Calculated properties

zinc-blende GaSb [F-43m] (-1% uniaxial strain along [001]) was studied in LAK, where its V/N equals 30.5 Å³ per atom. cubic elemental silver (Ag) [Fm-3m] (at 20 gigapascals) was studied in SCC-DFTB (tight binding), where its V/N equals 16.6 Å³ per atom. When Ag (Fm-3m) at ambient pressure is measured, the volume is 17.05 Å³/atom (293 K, diffraction). Within WC, hexagonal close-packed zinc metal is found to have a V/N of 13.5 Å³ per atom. Experiment gives it a volume of 15.21 Å³/atom (diffraction). rhombohedral copper scandium oxide was studied in rigid-ion Morse (force field), where its V/N equals 12.7 Å³ per atom. Experimentally, CuScO2 (R-3m) has a volume of 12.75 Å³/atom (diffraction).